DFT results

1. GeSi5C6 [P3m1], -4.5% biaxial strain in the (0001) plane, other dimensions held: DFT-PBE (remark: without LO-TO splitting) highest zone-center phonon 976 cm-1
2. LaLuFe2O6 [R32]: DFT (LDA) magnetic moment 0.5 μB/atom
3. ordered CoGe0.5Si0.5 [P21/m]: DFT (LDA) (remark: doubtful: it includes the strain energy of another functional's geometry) formation energy -0.5 eV/atom
4. Hf2W2AlC3 [P-3m1], +3% biaxial strain in the (0001) plane: rSCAN density of states within about 0.4 eV of the Fermi level 0.308 states/eV per atom
5. Fe2PtPd intermetallic [Pmmm]: PET-OMat-S (machine-learned potential) bulk modulus 161 GPa
6. Sn2Ge2SeTe3 [Cm], -0.8% uniaxial strain along [001]: DFT (r2SCAN) (remark: doubtful) hole mass (harmonic mean over directions) 0.124 m_e
7. IrCuCd4Al2 intermetallic [R3m]: DFT-PBEsol computed band gap 0.0 eV
8. ZrTa2W3C6 [Cm], -0.8% uniaxial strain along [010]: DFT-PBE density of states within about 0.4 eV of the Fermi level 0.373 states/eV per atom, energy relative to the unstrained cell 0.969 meV/atom, uniaxial stress, positive in tension -3.319 GPa
9. C1 Ge1 Sn2 [P3m1], under uniaxial strain of +2% in the [0001] direction: DFT (r2SCAN) computed band gap 0.0 eV
10. Al2PAs [Cm]: DFT-PBE (remark: doubtful: it includes the strain energy of another functional's geometry) formation energy -0.6 eV/atom
11. silver niobium sulfide Ag3NbS4 [P-43m]: MACE-MPA-0 (machine-learned potential) lowest optical phonon at the zone centre (negative if imaginary) 42.00 cm⁻¹
12. orthorhombic perovskite BaTiO3: AM05 volume 13 Å³/atom [experimental value: volume 12.87 Å³/atom (diffraction)]
13. ordered Sn0.25Ge0.25Si0.5O2 [C2], uniaxial ε_[100] = +2%, ε_⊥ = 0: DFT-PBE electron effective mass 0.62 m_e
14. fluorite-type AuAl2: DFT-PBEsol volume 18 Å³/atom [experimental value: volume 18.00 Å³/atom (diffraction)]
15. Al4TeSeS2 [P3m1], P3m1 order with 12% unlike pairs: PBE+D3 (remark: doubtful: it includes the strain energy of another functional's geometry) formation energy -0.7 eV/atom
16. chromium manganese oxide CrMn3O8 [P63mc]: DFT (r2SCAN) largest spin moment on one atom 2.960 μB
17. Janus SnSSe, biaxially strained by +1.5% in the (0001) plane, cell otherwise fixed: PBE+D3(BJ) mean distance to the nearest neighbour 2.661 Å, shortest distance from Se to its first shell of neighbours 2.716 Å, longest distance from Se to its first shell of neighbours 2.716 Å
18. calcium cadmium phosphide CaCd2P2 [P-3m1]: DFT-PBEsol volume 22 Å³/atom [experimental value: volume 22.28 Å³/atom (diffraction)]
19. barium calcium tin oxide BaCa2Sn3O9 [P4/mmm]: optB88-vdW electron effective mass 0.15 m_e
20. InAlO3 [R-3]: DFT-PBEsol electron effective mass 0.27 m_e
21. HfSn intermetallic [P213]: DFT-PBEsol formation energy -0.4 eV/atom
22. ordered Ge0.5Si0.5C [P-6m2]: DFT (LDA) volume 14 Å³/atom
23. aluminum tantalum nitride Al3Ta3N8 [P-6]: DFT (LDA) (remark: doubtful) hole mass (harmonic mean over directions) 1.389 m_e
24. chromium oxide CrO [P42/mmc], under biaxial strain of -1.6% in the (001) plane: DFT (r2SCAN) magnetic moment 0.0 μB/atom
25. AgAuSn8 intermetallic [C222]: PET-OMat-S (machine-learned potential) bulk modulus 49 GPa
26. ordered Zr0.25Ti0.75O2 [Cm], shear strain of +1.5% between the [001] and [010] directions: DFT-PBE shear stress 0.695 GPa
27. ordered Na0.25Li0.75H2N [C2]: DFT-PBEsol lowest optical phonon at the zone centre (negative if imaginary) -51.97 cm⁻¹
28. SbPO5 [Cc]: DFT-PBE formation energy -1.4 eV/atom
29. ordered In0.4Ga0.6As0.6P0.4 [R3m]: PET-OMat-S (machine-learned potential) lowest optical phonon at the zone centre (negative if imaginary) 39.62 cm⁻¹
30. fluorite-type CoSi2 [Fm-3m]: vdW-DF2 lowest optical phonon at the zone centre (negative if imaginary) 279.4 cm⁻¹
31. HgCd4Te5 [I-4], on the lattice of HgZn4Te5: DFT-PBEsol computed band gap 0.8 eV [experimental value: unstrained HgCd4Te5 (alloy, F-43m): band gap 1.05 eV (300 K, optical transmission)]
32. Bi1 S3 Sb1 [C2], under biaxial strain of +3% in the (001) plane: r2SCAN+D4 (remark: doubtful: the k-points may have missed a band edge, or a crossing of bands) electron effective mass 0.66 m_e